Simulation summary

crystal & symmetry & case & method & remark & result & experimental value \\
\hline
36H-silicon carbide & P3m1 & biaxial ε$_∥$ = -0.75%, (0001) plane & HSE & - & lattice constant a 3.051 Å; lattice constant c 90.61 Å; density 3.282 g/cm³; mean distance to the nearest neighbour 1.871 Å; shortest distance from Si to its first shell of neighbours 1.870 Å; longest distance from Si to its first shell of neighbours 1.888 Å & unstrained SiC (6H + 15R): density = 3.22 g/cm³ (ceramic, hot-pressed, Archimedes water immersion); unstrained SiC (P3m1): a = 3.078, c = 90.65 Å (diffraction) \\
cubic double perovskite lead cobalt tungstate & - & - & r²SCAN & - & volume 12.6 Å³ per atom & - \\
YAuZn$_2$Ge (yttrium gold zinc germanide) & I4mm & - & HSE & - & density of states within about 0.2 eV of the Fermi level 0.215 states/eV per atom & - \\
HfTaSnS$_6$ (hafnium tantalum tin sulfide) & P3m1 & - & DFT-LDA & doubtful: it includes the strain energy of another functional's geometry & formation energy -1.10 eV per atom & - \\
Ag$_2$ZnSiSe$_2$Te$_2$ & C2 & uniaxial strain ε = -2% along [100] & r²SCAN & - & longest distance from Ag to its first shell of neighbours 2.759 Å; mean transverse strain 0.782 % & - \\
ZrTi$_4$Ir intermetallic & C2/m & biaxial ε$_∥$ = +2.25%, (001) plane & r²SCAN & - & lattice constant a 10.03 Å; lattice constant b 4.629 Å; lattice constant c 5.567 Å; density 7.407 g/cm³; mean distance to the nearest neighbour 2.670 Å; shortest distance from Zr to its first shell of neighbours 2.783 Å & - \\
UCo5Si3 & P4/mmm & - & HSE & - & density of states within about 0.2 eV of the Fermi level 0.272 states/eV per atom; spin polarisation near the Fermi level 21.21 %; largest spin moment on one atom 2.038 μB & - \\
BTO (BaTiO$_3$) & Amm2 & +3% shear, axes [010] and [100] & mTASK & doubtful & hole mass (harmonic mean over directions) 1.454 m_e & - \\
Y$_2$Pt$_2$In intermetallic & P4/mbm & biaxial ε$_∥$ = -1.5%, (001) plane & HLE17 & doubtful & density of states within about 0.2 eV of the Fermi level 0.591 states/eV per atom & - \\
Ta$_3$Ni$_4$ intermetallic & I4/mmm & - & HSE & - & density of states within about 0.2 eV of the Fermi level 0.356 states/eV per atom & - \\
β-cristobalite silicon dioxide & I$\bar{4}$2d & biaxial ε$_∥$ = -2.4%, (100) plane & DFT-LDA & - & calculated smallest direct gap 6.452 eV & unstrained SiO2 (P42/mnm): optical gap = 8.75 eV (single crystal, 290 K, optical absorption threshold) \\
Ta$_2$W$_3$Ni intermetallic & C2 & external pressure of 8 GPa & r²SCAN & - & lattice constant a 5.201 Å; lattice constant b 8.282 Å; lattice constant c 4.837 Å; density 17.32 g/cm³; mean distance to the nearest neighbour 2.647 Å; mean distance from the Ta site to its 12 nearest neighbours 2.815 Å & - \\